{"compound": "tetragonal CaTiO3 perovskite", "method": "PET-MAD-S 1.6 (machine-learned potential)", "volume [Å^3/atom]": 11.2, "expt.": "volume = 11.76 Å³/atom (298 K, diffraction)"}
{"compound": "tetragonal Cr3AgN", "space_group": "P-4m2", "method": "PBE", "heat of formation [eV per atom]": -0.03}
{"compound": "monoclinic YGa4N5", "space_group": "C2/m", "method": "PBEsol", "remark": "doubtful", "hole effective mass mh* harmonically averaged over directions [m_0]": 0.687}
{"compound": "Ga2AsCl", "space_group": "Pmn21", "system": "+2% biaxial strain in the (001) plane", "method": "r2SCAN", "computed E_gap [eV]": 1.01}
{"compound": "La2Ag4CdGa", "space_group": "R-3m", "method": "PBEsol", "mean density of states in a window of roughly ±0.2 eV centred on EF [states/eV per atom]": 0.538}
{"compound": "trigonal ordered MoSe0.5Te1.5", "space_group": "P3m1", "method": "LDA", "hole effective mass mh* harmonically averaged over directions [m_0]": 1.381}
{"compound": "orthorhombic ZnCoNiO4", "space_group": "Imma", "method": "PET-OMat-S (machine-learned potential)", "remark": "without LO-TO splitting", "maximum zone-center phonon frequency (no LO-TO splitting) [cm^-1]": 637}
{"compound": "orthorhombic ordered Cd0.25Hg0.75S0.25Te0.75", "space_group": "Pmm2", "system": "+2.25% uniaxial strain along [100]", "method": "PBE", "energy relative to the unstrained structure [meV atom⁻¹]": 1.879, "stress along the uniaxial loading direction (positive for tension) [GPa]": 0.759}